First-principles data

HSEsol gives Hg7Zn24GeSe32 [Cm] a calculated energy gap of 1.11 eV.
hybrid DFT (HSE06) gives BaCa2I6 [P-31m] a calculated energy gap of 4.85 eV.
HSE06+D3 predicts that SrGeSe2 [P21/c] has a calculated energy gap of 2.18 eV.
hybrid DFT (HSE06) gives NdZnAsO [P4/nmm] (remark: 4f levels left out) a calculated energy gap of 1.60 eV. Experimentally, it has an optical gap of 1.9 eV (roughly, at an unstated temperature, by optical measurement).
DD-r2SCANH with spin-orbit coupling gives CaAl2Si2-type BaMg2As2 [P-3m1] a calculated energy gap of 1.90 eV.
hybrid DFT (HSE06) predicts that YBi7Zn16V8O48 [P1] has a calculated energy gap of 4.06 eV.
r2SCAN+rVV10 gives CuHg7Cd24Se32 [P-43m] a calculated energy gap of 0.00 eV.
r2SCANh predicts that Sn7SbO16 [Immm] has a calculated energy gap of 0.00 eV.
r2SCANh predicts that Mg24Al15AsN32 [P1] has a calculated energy gap of 3.09 eV.
hybrid DFT (HSE06) predicts that Ga5GeSb3Te [P1] has a calculated energy gap of 0.94 eV.
hybrid DFT (HSE06) gives CuIn3Sb2Te2 [P-4m2] a calculated energy gap of 0.51 eV.
PBE0 predicts that TlAg7Au8F32 [I422] has a calculated energy gap of 4.29 eV.
hybrid DFT (HSE06) predicts that LiMg6GaO8 [Fm-3m] has a calculated energy gap of 6.28 eV.
hybrid DFT (HSE06) predicts that ordered Sr0.5Ca0.5N [C2/m] has a calculated energy gap of 1.23 eV.
hybrid DFT (HSE06) gives Zn3BeTe4 [I-42m] a calculated energy gap of 2.79 eV.
DFT (r2SCAN) predicts that CuGeAsSe [Pca21] has a calculated energy gap of 0.11 eV.